Calculated properties

We ran MACE-MPA-0 (machine-learned potential) on In3BSb4 [#121] and found that its arithmetic mean of the Voigt and Reuss shear moduli is 17.94 GPa, its Hill Young's modulus EH is 47.87 GPa, its elastic constant C11 is 64.84 GPa, its elastic constant C12 is 41.37 GPa, its elastic constant C13 is 40.76 GPa and its elastic constant C33 is 59.31 GPa.
We ran PBEsol on BeHg2Te3 [Cmc21] and found that its atomic volume is 29 Å3/atom.
When CaCu2Si [R-3m] is calculated with BEEF-vdW, the N(E) within ~0.2 eV of EF is 0.336 states/eV per atom and the avg. Fermi velocity vF is 6.780 10⁵ m/s.
When Ta3C2 [#167] is calculated with PBEsol, the electron-phonon resistivity at 300 K is 44 uOhm cm.
When NbCoSi [#216] is calculated with DD-RSH-CAM, the calculated bandgap energy is 1.3 eV.
We ran PBEsol on HfZr4TiSn2 [#12] and found that its longitudinal sound velocity vl (polycrystalline) is 4.348 km/s, its transverse sound velocity vt of the polycrystalline aggregate is 2.016 km/s and its Debye temperature ΘD from the average sound velocity is 246.0 K.
We ran PBE0 on CsKLi2Sn2S4 [#8] and found that its calculated bandgap energy is 2.8 eV.
We ran PET-MAD-S 1.6 (machine-learned potential) on Nb2Pd [#69] (+1% biaxial strain in the (100) plane, other dimensions held) (remark: without LO-TO splitting) and found that its top zone-centre optical mode is 207 cm⁻¹.
When ZnS [#156] (+1% biaxial strain in the (11-20) plane) is calculated with LDA, the calculated bandgap energy is 1.8 eV. Experiment gives unstrained ZnS (zincblende, F-43m) a band gap of 3.85 eV (19 K, measured value quoted from literature).
We ran LDA on Cr2RuIr5 [I4/mmm] (remark: doubtful: it includes the strain energy of another functional's geometry) and found that its formation energy from the elements is -0.1 eV/atom.
When In2Mg [#140] is calculated with PBEsol (remark: without LO-TO splitting), the top zone-centre optical mode is 318 cm⁻¹.
When Mn2CoGa [#216] (+0.8% biaxial strain in the (111) plane) is calculated with MS-PBEl, the magnetic moment per atom is 2.0 μ_B/atom. Experiment gives Mn2CoGa (F-43m) a net moment of 0.512 μB/atom (at 2 K, by magnetometry, on a single crystal).
We ran HISS on Sc2GeTe [#160] and found that its calculated bandgap energy is 0.0 eV.
We ran PBEsol+SOC on Fe4Al3Ge [#229] and found that its magnetic moment per atom is 0.2 μ_B/atom.
We ran PBEsol on monoclinic Ga2S3 [#9] and found that its average high-frequency dielectric constant is 6.292 and its n∞ (orientational average) is 2.508. Experimentally, Ga2S3 (γ, F-43m) has an electronic permittivity of 5.8 (298 K, infrared reflectivity).
We ran rVV10 on Ti2ZrS4Se2 [#156] (+1% biaxial strain in the (0001) plane) and found that its calculated bandgap energy is 0.0 eV.
When VZnGa2 [#123] is calculated with MACE-MPA-0 (machine-learned potential), the lowest zone-centre optic mode frequency (negative when imaginary) is 130.8 cm⁻¹.
When AgGa2Ge [#123] is calculated with PET-OMat-S (machine-learned potential) (remark: doubtful: it relaxed to a cell whose proportions differ from the given one's by over 8%), the formation energy from the elements is 0.1 eV/atom.
We ran PBEsol on SrRhNiGa2 [I-4m2] and found that its bulk modulus B is 80 GPa.
When FrK3I4 [Cmmm] is calculated with DD-RSH-CAM, the calculated bandgap energy is 6.3 eV.
When RbZn4P2As [#123] is calculated with r2SCAN, the lowest zone-centre optic mode frequency (negative when imaginary) is 45.31 cm⁻¹.
When In6NPSb4 [Pmm2] is calculated with SOGGA, the atomic volume is 29 Å3/atom.
We ran WC on HfAgZn2 [#216] and found that its N(E) within ~0.2 eV of EF is 0.360 states/eV per atom and its avg. Fermi velocity vF is 6.746 10⁵ m/s.
We ran PBEsol on Ca3LaFe4C4 [#107] and found that its atomic volume is 16 Å3/atom.